DFT results

Calculations on niobium phosphide (NbP) in Fm-3m, #225 with WC yield a DOS within ~0.2 eV of E_F of 0.806 states/eV per atom. With GGA-PBEsol, we obtain for Si2CGe in Cm (+2.4% uniaxial strain along [100]) a V/N of 15.1 A^3/atom. With MACE-MPA-0 (machine-learned potential), we obtain for LuBi2 in Cmce, #64 a minimum optical phonon frequency ω_min at the Γ point (imaginary modes negative) of 17.80 1/cm. Calculations on ZrMo2IrSi4 in Pm with GGA-PBEsol yield an average first-shell bond length around the Mo site of 2.831 angstrom. With GGA-PBEsol, we obtain for InGa2N3 in P3m1, #156 a harmonic mean of the directional hole effective masses of 0.290 m0. With LDA, we obtain for CoZnSe2 in Cm (remark: doubtful: it includes the strain energy of another functional's geometry) a formation energy from the elements of -0.22 eV per atom. Calculations on Hg2ZnS2Se in Cm, #8 with Stillinger-Weber (force field) (remark: without LO-TO splitting) yield an ω_max(Γ) of 423 1/cm. With HSE06@PBE, we obtain for W3MoS8 in P-6m2 (-2.25% biaxial strain in the (0001) plane) a calculated minimum vertical band gap of 2.405 eV. Experimentally, Mo0.25W0.75S2 (alloy, P63/mmc) has an optical gap of 1.9 eV (1 layer, reflectance contrast at room temperature). Calculations on ordered Zr0.25Ti0.75Si in Pm, #6 with PET-OMat-S (machine-learned potential) yield a formation energy from the elements of -0.79 eV per atom. With LDA+U, we obtain for Hf3VS8 in P-3m1, #164 (+2% biaxial strain in the (0001) plane) a net spin moment of 0.10 μB/atom. Calculations on ZrTiS2Se2 in P3m1, #156 with r2SCAN+rVV10 yield a single-crystal elastic constant C13 of 9.58 GPa, a single-crystal elastic constant C33 of 38.47 GPa, a single-crystal elastic constant C44 of 11.71 GPa and a Poisson's ratio (Voigt–Reuss–Hill average) of 0.220. Calculations on rock-salt silver bromide in Fm-3m, #225 (at 1.5 GPa) with HSE06@PBE yield a calculated band-gap energy of 1.94 eV. When AgBr (Fm-3m) at ambient pressure is measured, the band gap is 2.68 eV (4.2 K, analysis of the indirect optical absorption edge). Calculations on Na2Zn2SiSe in P4mm, #99 with GGA-PBE (remark: doubtful: the gap is so narrow that the bands may be inverted) yield a harmonic mean of the directional hole effective masses of 0.229 m0. Calculations on InAl2P2As in Imm2, #44 with GGA-PBEsol yield a formation energy from the elements of -0.40 eV per atom. With r2SCAN+D3(BJ), we obtain for KCu4Se3 in P4/mmm a DOS within ~0.2 eV of E_F of 0.414 states/eV per atom. With MACE-MPA-0 (machine-learned potential), we obtain for TiWAl in P-6m2, #187 a formation energy from the elements of -0.03 eV per atom.